{"formula": "YInSi2O7", "sg": "C2", "xc": "DFT-PBE", "hole mass (harmonic mean over directions) [m_e]": 2.551}
{"formula": "enargite Cu3AsS4", "case": "-1.6% biaxial strain in the (001) plane", "xc": "DFT (r2SCAN)", "longest distance from S to its first shell of neighbours [Å]": 2.287, "strain normal to the (001) plane [%]": 0.916}
{"formula": "tetragonal Mn1 Ni6 Pt1", "sg": "P4/mmm, No. 123", "xc": "DFT-PBEsol", "lattice constant a [Å]": 3.554, "lattice constant c [Å]": 7.118, "density [g/cm³]": 11.12, "mean distance to the nearest neighbour [Å]": 2.486, "shortest distance from Ni to its first shell of neighbours [Å]": 2.477, "longest distance from Ni to its first shell of neighbours [Å]": 2.553}
{"formula": "fluorite-type HgF2", "experiment": "volume 14.17 Å³/atom (diffraction)", "xc": "DFT (LDA)", "volume [Å³ per atom]": 13.5}
{"formula": "4H-SiC", "experiment": "formation enthalpy -66.6 kJ/mol (4H)", "xc": "DFT (LDA)", "remark": "doubtful: it includes the strain energy of another functional's geometry", "formation energy [eV per atom]": -0.28}
{"formula": "rhombohedral B2 Ba2 Hg1 O6", "sg": "R-3m, No. 166", "xc": "mBJ", "remark": "doubtful", "hole mass (harmonic mean over directions) [m_e]": 1.614}
{"formula": "6R-CaSi2", "sg": "R-3m, No. 166", "case": "started as R-3m (form 2)", "xc": "DFT-PBEsol", "density of states within about 0.2 eV of the Fermi level [states/eV per atom]": 0.176, "Drude plasma energy (mean over directions) [eV]": 2.941, "Drude plasma energy (along c) [eV]": 2.369, "resistivity times mean free path, ρλ (mean over directions) [10⁻¹⁶ Ω m²]": 37.66, "resistivity times mean free path, ρλ (in the basal plane) [10⁻¹⁶ Ω m²]": 31.11, "resistivity times mean free path, ρλ (along c) [10⁻¹⁶ Ω m²]": 65.06}
{"formula": "CaCo4O8", "sg": "R-3m", "case": "+2% uniaxial strain along [0001], other dimensions held", "xc": "DFT-PBE", "magnetic moment [μB per atom]": 0.15}
{"formula": "LiAgClBr", "sg": "P4/mmm", "case": "-1.2% biaxial strain in the (100) plane", "xc": "PBE+D3", "energy relative to the unstrained cell [meV/atom]": 1.139, "mean in-plane stress, positive in tension [GPa]": -0.725}
{"formula": "Ga4Te2SeS", "case": "sheet", "xc": "DFT (r2SCAN)", "remark": "doubtful", "electron affinity [eV]": 3.69}
{"formula": "orthorhombic ordered Ga0.75Al0.25As", "sg": "Fmm2, No. 42", "xc": "PET-OMat-S+D3(BJ) (machine-learned potential)", "energy relative to the Pmm2 order [meV/atom]": 0.254}
{"formula": "Fe3Co3Si2", "sg": "R3m", "case": "+1% biaxial strain in the (0001) plane, other dimensions held", "experiment": "unstrained Fe1.5Co1.5Si (alloy, Fm-3m): saturation moment per atom 1.405 μB (1.8 K, SQUID magnetometry)", "xc": "BLYP", "magnetic moment [μB per atom]": 1.31}
{"formula": "hcp Cd", "sg": "P63/mmc, No. 194", "xc": "DFT-PBE", "remark": "doubtful", "mean Fermi velocity [10⁵ m/s]": 12.94}
{"formula": "cubic ordered GaSb0.75As0.25", "sg": "P-43m, No. 215", "xc": "DFT-PBEsol", "density [g/cm³]": 5.517, "mean distance to the nearest neighbour [Å]": 2.554, "lattice constant a [Å]": 6.004, "mean distance from the Ga site to its 4 nearest neighbours [Å]": 2.601}
{"formula": "YTiSi", "sg": "P4/nmm", "xc": "DFT (r2SCAN)", "remark": "doubtful", "lowest optical phonon at the zone centre (negative if imaginary) [cm⁻¹]": 130.5}
{"formula": "tetragonal Ba2 In1 Nb1 O6", "sg": "P4/mmm, No. 123", "case": "+0.5% biaxial strain in the (001) plane", "xc": "SevenNet-l3i5 (machine-learned potential)", "energy relative to the unstrained cell [meV/atom]": 0.652, "mean in-plane stress, positive in tension [GPa]": 1.378}
{"formula": "rhombohedral Dy1 Sc1 Te2", "sg": "R-3m, No. 166", "xc": "DFT-PBEsol", "magnetic moment [μB per atom]": 1.08}
{"formula": "cubic Al4 N3 P1", "sg": "P-43m, No. 215", "xc": "PET-OMAD-S (machine-learned potential)", "shear modulus (Hill average) [GPa]": 72.54, "Young's modulus (Hill average) [GPa]": 188.7, "elastic constant C11 [GPa]": 217.6, "elastic constant C12 [GPa]": 127.6, "elastic constant C44 [GPa]": 99.89, "Poisson's ratio (Hill average)": 0.300}
{"formula": "orthorhombic Mg3 S1 Se1 Te1", "sg": "Imm2, No. 44", "xc": "MACE-MPA-0 (machine-learned potential)", "lowest optical phonon at the zone centre (negative if imaginary) [cm⁻¹]": 57.56}
{"formula": "cubic Cr1 F6 K2 Na1", "sg": "Fm-3m, No. 225", "experiment": "volume 14.17 Å³/atom (293 K, diffraction)", "xc": "MACE-MPA-0 (machine-learned potential)", "volume [Å³ per atom]": 15.3}
{"formula": "rutile TiO2", "sg": "P42/mnm", "experiment": "highest zone-centre phonon 24.78 THz (rutile, B2g mode, Raman scattering)", "xc": "DFT-PBE", "remark": "without LO-TO splitting", "highest zone-center phonon [cm⁻¹]": 771}
{"formula": "orthorhombic ordered Si0.5Ge0.5", "sg": "Imm2, No. 44", "xc": "Tersoff (force field)", "volume [Å³ per atom]": 22.7}
{"formula": "orthorhombic Bi3 Ga2 In2 P1", "sg": "Pmm2, No. 25", "xc": "PET-MAD-S 1.6 (machine-learned potential)", "shear modulus (Hill average) [GPa]": 22.18, "Young's modulus (Hill average) [GPa]": 56.63}
{"formula": "trigonal As1 Cd2 I1", "sg": "P3m1, No. 156", "xc": "revPBE+D3", "remark": "doubtful: so small a gap may close between the k-points", "calculated band gap [eV]": 0.06}